{"compound": "cubic Mn₂FeSn", "space_group": "F4̄3m", "method": "PET-OMat-S (machine-learned potential)", "V/N [A^3/atom]": 13.5}
{"compound": "tetragonal Cu₃Sn", "space_group": "I4/mmm", "method": "GGA-PBEsol", "V/N [A^3/atom]": 13.8, "expt.": "Cu3Sn (Cmcm): volume 14.29 Å³/atom (293 K, diffraction)"}
{"compound": "trigonal BaMgAg₂V₂O₈", "space_group": "P3̄", "method": "HSE12s", "V/N [A^3/atom]": 13.5}
{"compound": "BaSnS3", "space_group": "C2/m", "method": "r²SCAN", "V/N [A^3/atom]": 26.3}
{"compound": "tetragonal Li₂LaAlO₄", "space_group": "I4̄2m", "system": "under biaxial strain of +0.8% in the (110) plane", "method": "MACE-MPA-0 (machine-learned potential)", "V/N [A^3/atom]": 11.7}
{"compound": "trigonal SrCr₂F₆", "space_group": "P3̄1m", "method": "PET-OMat-S (machine-learned potential)", "V/N [A^3/atom]": 15.8}
{"compound": "hexagonal LiBa₂CuBi₂", "space_group": "P6̄m2", "method": "GGA-PBEsol", "V/N [A^3/atom]": 30.7}
{"compound": "trigonal ordered In₀.₂₅Ga₀.₇₅P₀.₇₅Sb₀.₂₅", "space_group": "P3m1", "method": "PET-MAD-S 1.6 (machine-learned potential)", "V/N [A^3/atom]": 23.7}
{"compound": "LaPd4Zn", "space_group": "Cmmm", "system": "-3% biaxial strain in the (100) plane", "method": "PET-OMat-S (machine-learned potential)", "V/N [A^3/atom]": 18.0}
{"compound": "rhombohedral Cd₆ZnS₇", "space_group": "R3m", "method": "LDA", "V/N [A^3/atom]": 23.6}
{"compound": "Sc3ZrCu2", "space_group": "P4/mmm", "system": "+2.4% biaxial strain in the (001) plane", "method": "r²SCAN", "V/N [A^3/atom]": 19.7}
{"compound": "cubic Cu₂In", "space_group": "Fd3̄m", "method": "LDA", "V/N [A^3/atom]": 14.1}